Calculations on an isolated sheet of Sn2PtS5Se with LDA (remark: doubtful) yield a conduction band minimum below the vacuum level of 5.0 eV.

With HSE06, we obtain for K2HgSeTe (P21/m) a calculated min. direct gap of 1.504 eV.

With SevenNet-l3i5 (machine-learned potential), we obtain for Ni2HfSi (Pmma) a formation energy of -0.6 eV per atom.

Calculations on Ta3NbV (010) (C2/m, monoclinic) (9.1 Å film) with HSE06 yield an E_vac − EF of 4.8 eV.

With HSE06, we obtain for the (001) surface of Pb2SeO4F2 (C2/c) (8.3 Å film) a calculated band gap Eg of 5.2 eV.

Calculations on Ta6Ir5Ru3Al2 (I4mm, tetragonal) with rSCAN (remark: doubtful: it includes the strain energy of another functional's geometry) yield a formation energy referenced to the P4/mmm phases of Ta3Ru4Al and Ta3Ir4Al of 35.54 meV per atom.

With r2SCAN, we obtain for Mg2HgZnS4 (11-20) (P3m1, trigonal) (4.0 Å film) a surface energy σ of 0.3 J m-2.

With SCAN, we obtain for monoclinic Ba2BiTaO6 a calculated largest gap near EF of 2.762 eV and a calculated energy gap between occupied and unoccupied states of 2.762 eV. Measurements on Ba2BiTaO6 (R-3) find a band gap of 3.2 eV (film, 40 nm, optical absorption).

Calculations on ScMnS2 (P4/mmm) with MS-PBEl yield a N(E) within ~0.4 eV of EF of 0.374 states/eV per atom, a degree of spin polarisation around EF of -53.64 %, a maximum site-projected spin moment of 4.274 Bohr magnetons and a formation energy referenced to the Fm-3m phases of ScS and MnS of -16.30 meV per atom.

With EV93, we obtain for a (10-10)-oriented slab of Sc3As2S (about 10 Å thick ({211} on the underlying cubic axes), with Bi for the outermost Sc) (remark: doubtful) an E_vac − EF of 3.7 eV.

Calculations on Ti2ZnAl3 (P2/m, monoclinic) with r2SCAN yield a N(E) within ~0.4 eV of EF of 0.461 states/eV per atom.

Calculations on ZnInAlTe4 (I-4, tetragonal) with CAM-B3LYP yield a calculated largest gap near EF of 4.545 eV and a calculated energy gap between occupied and unoccupied states of 4.545 eV.

Calculations on a (10-10) film of Hf3RhCo2Al3 (about 12 Å thick (on the ordered crystal's own axes), with Ti for the outermost Hf) with HSE06 yield an E_vac − EF of 4.0 eV.

Calculations on CrB-type zirconium monosilicide (100) (9.3 Å film) with HISS yield a calculated band gap Eg of 0.0 eV. As measured, bulk ZrSi (B27, Pnma) has a band gap of 0 eV (metallic, no gap).

With HSE06, we obtain for Pd6ZnSi (100) (I4/mmm, tetragonal) (6.1 Å film) an E_vac − EF of 5.0 eV.

Calculations on a neutral Ru-on-Ge antisite in Ru4Zn2GaGe (P4/mmm, tetragonal) (32-atom cell) with PBEsol yield a N(E) within ~0.4 eV of EF of 1.072 states/eV per atom.

Calculations on substitutional Zn on the B site in chalcopyrite CuBS2 (1 in 10) with LDA yield a calculated largest gap near EF of 1.808 eV and a calculated energy gap between occupied and unoccupied states of 0.000 eV. Experiment gives CuBS2 (I-42d) an optical gap of 3.61 eV (at an unstated temperature, by diffuse reflectance, on a powder).

Calculations on Zr2Se (11-20) (P6_3/mmc, hexagonal) (6.9 Å film) with HSE06 yield a calculated band gap Eg of 0.0 eV.

Calculations on Sn2PtSe6 (R-3, rhombohedral) with HSE06 (remark: doubtful: it includes the strain energy of another functional's geometry) yield a formation energy of -0.5 eV per atom.

With r2SCAN+SOC, we obtain for substitutional In on the Nb site in NbRh (P4/mmm, tetragonal) (25% In) a N(E) within ~0.4 eV of EF of 0.744 states/eV per atom.

Calculations on Ta3In (110) (P4/mmm, tetragonal) (9.6 Å film) with PBEsol yield an E_vac − EF of 4.8 eV.

Calculations on CaRh2Ge2 (100) (I4/mmm, tetragonal) (8.2 Å film) with HSE06 (remark: doubtful: it includes the strain energy of another functional's geometry) yield a surface energy σ of 1.5 J m-2.

With r2SCAN+D3(BJ), we obtain for HfZrS3Te (P-3m1) a lattice parameter a of 3.717 Å and a lattice constant c of 24.58 Å.

Calculations on Sr4BiP2 (I-42d) with PBEsol yield a N(E) within ~0.4 eV of EF of 0.733 states/eV per atom.